According to DFT-PBEsol, cubic AlNTi<sub>3</sub> (Pm-3m, no. 221) (uniaxial [001] strain of +2.4%) has an atomic volume of 13.7 A^3/atom.

At the MACE-MPA-0 (machine-learned potential) level, orthorhombic ordered Cd<sub>0.25</sub>Zn<sub>0.75</sub>S<sub>0.5</sub>Se<sub>0.5</sub> (Cmm2, no. 35) shows an atomic volume of 23.4 A^3/atom.

At the DFT-PBEsol level, Ti3InN (Pm-3m) shows an atomic volume of 14.3 A^3/atom.

According to DFT (r2SCAN), Cd6SSeTe4 (P3m1) has an atomic volume of 32.5 A^3/atom.

At the DFT (LDA) level, cubic sodium tantalate (Pm-3m, no. 221) shows an atomic volume of 12.0 A^3/atom. Measurements on it find a volume of 12.15 Å³/atom (diffraction).

At the DFT-PBEsol level, orthorhombic ordered In<sub>0.2</sub>Ga<sub>0.8</sub>P<sub>0.4</sub>Sb<sub>0.6</sub> (Imm2, no. 44) shows an atomic volume of 25.8 A^3/atom.

According to DFT (r2SCAN), orthorhombic Cr<sub>5</sub>Nb<sub>6</sub>Ni (Immm, no. 71) has an atomic volume of 14.6 A^3/atom.

At the DFT-PBEsol level, tetragonal Ag<sub>4</sub>Sb<sub>4</sub>Sr (I4/m, no. 87) shows an atomic volume of 27.5 A^3/atom.

According to MACE-MPA-0+D3(BJ) (machine-learned potential), monoclinic arsenic monosulfide (C2/c, no. 15) (under 1.5 GPa pressure) has an atomic volume of 22.9 A^3/atom. As measured, AsS (C2/c) at ambient pressure has a volume of 25.21 Å³/atom (diffraction).

At the rVV10 level, C6H14AgN4O12 (P-1, no. 2) shows an atomic volume of 9.3 A^3/atom.

At the DFT (r2SCAN) level, tetragonal Ir<sub>5</sub>Ni<sub>4</sub> (I4/mmm, no. 139) shows an atomic volume of 12.9 A^3/atom.

According to PET-OMat-S (machine-learned potential), trigonal Ge<sub>12</sub>PbSn<sub>3</sub> (P3m1, no. 156) (uniaxial [11-20] strain of -1%) has an atomic volume of 27.3 A^3/atom.